[optB86b-vdW] CeNi [Cmcm]: formation energy per atom = -0.29 eV atom⁻¹ [experiment: formation enthalpy -0.314 eV/atom (CrB type)]
[HISS] C₆H₆S₆ [P2₁/c]: calculated minimum direct band gap = 4.004 eV, hole effective mass (harmonic mean over directions) = 3.728 m₀
[vdW-DF-C09] Zr₂IrRu₃ [R3̄m], on the lattice of Zr2IrCo3: calculated bandgap = 0.00 eV
[DFT (LDA)] Sr₂OsBiO₆ [R3̄]: net spin moment = 0.26 μB per atom
[PET-OMat-S (machine-learned potential)] BaLa₂ZnS₅ [I4/mcm]: volume per atom = 24.6 Å3/atom [experiment: volume 24.20 Å³/atom (diffraction)]
[r2SCAN+D3(BJ)] 1T-tantalum(IV) telluride [P3̄m1]: a-axis lattice constant = 3.696 Å, lattice constant c = 6.895 Å, volumetric mass density = 8.878 g/cc, mean nearest-neighbour distance = 2.789 Å, smallest separation between any tantalum atom and another atom = 2.789 Å [experiment: TaTe2 (P-3m1): a = 3.7 Å (film, 1 layer, RHEED at room temperature); TaTe2 (monoclinic, C2/m): density 9.4 g/cm³ (298 K)]
[DFT-PBEsol] NaLiNb₂Te₄ [P3̄m1], on the lattice of NaLiNb2Se4: G_VRH = 66.04 GPa, Young's modulus (Voigt–Reuss–Hill average) = 170.7 GPa, C11 = 208.0 GPa, C12 = 84.34 GPa, C13 = 114.3 GPa
[optB88-vdW] PbSrTi2O6 [P4/mmm] (remark: doubtful): electron band mass = 0.62 m₀
[RS-DDH] HgZn₄S₃Se₂ [Imm2]: calculated bandgap = 1.89 eV
[DFT-HSE06] Mg₄Rh₈Al₃Si [Pm3̄m]: calculated bandgap = 0.00 eV
[vdW-DF-cx] Sn₂CdO₂I₂ [C2/m]: lowest optical phonon frequency at Γ (imaginary shown as negative) = 53.99 cm⁻¹
[r2SCAN+rVV10] ReCl6 [P-31m], +2% biaxial strain in the (0001) plane, other dimensions held: DOS within ~0.2 eV of EF = 0.514 states/eV per atom, spin polarization near the Fermi level = 99.87 %, max. atomic spin moment ms = 0.929 Bohr magnetons, strain energy = 1.746 meV atom⁻¹, average in-plane stress (tensile positive) = 0.781 GPa
[DFT-HSE06] PtNi₂Ge₄ [R3̄m], +1.2% biaxial strain in the (0001) plane: calculated bandgap = 0.00 eV
[PET-OMat-S (machine-learned potential)] Cr₈Ir [I4/mmm]: lowest optical phonon frequency at Γ (imaginary shown as negative) = 105.0 cm⁻¹
[DFT-PBEsol] HfFe₆Ge₄Si₂ [P6/mmm] (remark: doubtful): volume per atom = 12.7 Å3/atom
[DFT-HSE06] Ag₂Al₂STe₃ [Pc], P1 order with 42% unlike pairs: volume per atom = 28.3 Å3/atom
[N12] Sr3Sc2Cu2O5Se2 [I4/mmm] (remark: doubtful: it includes the strain energy of another functional's geometry): formation energy per atom = -2.32 eV atom⁻¹
[WC] ordered NiGe₀.₅Si₀.₅ [P2₁/m], +2% biaxial strain in the (001) plane: volume per atom = 12.8 Å3/atom
[DFT-PBEsol] MgZn₄STe₄ [I4̄m2], +1.5% uniaxial strain along [110]: volume per atom = 27.1 Å3/atom
[DFT-HSE06] Hf₂V₂SiGe [I4mm]: DOS within ~0.2 eV of EF = 0.343 states/eV per atom
[WC] Co₂AgCu [R3̄m], spins up-down-up-down: net spin moment = 0.00 μB per atom
[DFT-r2SCAN] T′-lanthanum copper oxide [I4/mmm], +0.8% biaxial strain in the (100) plane: lattice constant c = 12.70 Å, volumetric mass density = 6.646 g/cc, mean nearest-neighbour distance = 2.209 Å, minimum first-shell distance around O = 1.982 Å, maximum first-shell bond length around oxygen = 2.379 Å, relative change in the (100) interplanar spacing = -0.703 % [experiment: unstrained La2CuO4 (Cmce): density 7.03 g/cm³ (single crystal, annealed in N2); unstrained La2CuO4 (tetragonal, I4/mmm): a = 3.814, c = 13.15 Å (tetragonal approximation of orthorhombic structure)]
[vdW-DF3-opt1] Hf₂Ge [I4/mcm], +1.5% uniaxial strain along [110]: volume per atom = 18.9 Å3/atom
[DFT-PBEsol] ScW5 [C2/m]: elastic Debye temperature θD = 341.7 K